Simulation summary

Fe₁₃PdPr₆ (I4/mcm) by DFT (r2SCAN) (remark: 4f moments left out) → maximum local magnetic moment 2.90 μB, magnetisation μ_0M 0.00 T, magnitude of the spin polarisation of the Fermi-level density of states 0.0 %, E(lowest non-FM order) − E(FM) -5 meV per magnetic atom
Er₇Ni₂Te₂ (Imm2) by DFT-PBE (remark: 4f levels left out) → calculated band-gap energy 0.00 eV
vanadyl molybdate (P4/n) by r2SCAN+U → calculated direct band gap 1.86 eV; vs measured: band gap = 1.6 eV (photoacoustic spectroscopy)
BeCCaF₄O₂ (C2) by hybrid DFT (HSE06) → calculated band-gap energy 8.59 eV
Cs10Cu9Br6Cl14 (P-1) by DFT (r2SCAN) (remark: the magnetic order is undecided) → magnetic moment 0.00 μ_B/atom
LuNi₂O₄ (I4₁/a) by DFT (r2SCAN) → volume 10.2 Å^3/atom
S₂SeY₂ (Fddd) by hybrid DFT (HSE06) → calculated band-gap energy 2.32 eV
BCsNa₂O₃ (Pmmn) by DFT-PBE → calculated density 2.68 g cm⁻³, signed distance to the hull of all other phases (positive above) 113 meV per atom, E_coh 4.46 eV atom⁻¹
CrNa₃O₄ (I4̄2m) by r2SCAN+U → magnetic moment 0.00 μ_B/atom
H₄MgNi₂ (I4/mmm) by DFT (r2SCAN) → volume 7.3 Å^3/atom
CdH₄Na₂ (Fddd) by PBEsol, harmonic → lowest Γ-point optical phonon frequency (PBEsol, negative if imaginary) 49 cm⁻¹, GGA-PBEsol frequency of the top Gamma-point phonon excluding the LO shift 1445 cm⁻¹, minimum phonon wavenumber over wave vectors that double the unit cell (DFT-PBEsol, negative when imaginary) 34 cm⁻¹, GGA-PBEsol frequency of the leading phonon instability (negative, 0 if absent) 0 cm⁻¹, PBEsol highest phonon frequency ω_max 1445 cm⁻¹, mean vibrational frequency calculated with the PBEsol functional 533 cm⁻¹
Cr₂F₇ (Imma) by r2SCAN+U → volume 13.4 Å^3/atom
CrO₃Si (Pnma) by r2SCAN+U → maximal altermagnetic spin-splitting energy 0.05 eV, average altermagnetic spin splitting 0.007 eV, E(lowest non-altermagnetic order) − E(lowest altermagnetic order) 2.1 meV per magnetic atom
KLaNbO₅Rb (P4/nmm) by DFT (r2SCAN) → formation energy -2.89 eV atom⁻¹
Cs2FeVF6 (C2) by r2SCAN+U → formation energy -2.87 eV atom⁻¹
BeEuO₅Ta (C2/c) by DFT (r2SCAN) → formation energy -3.10 eV atom⁻¹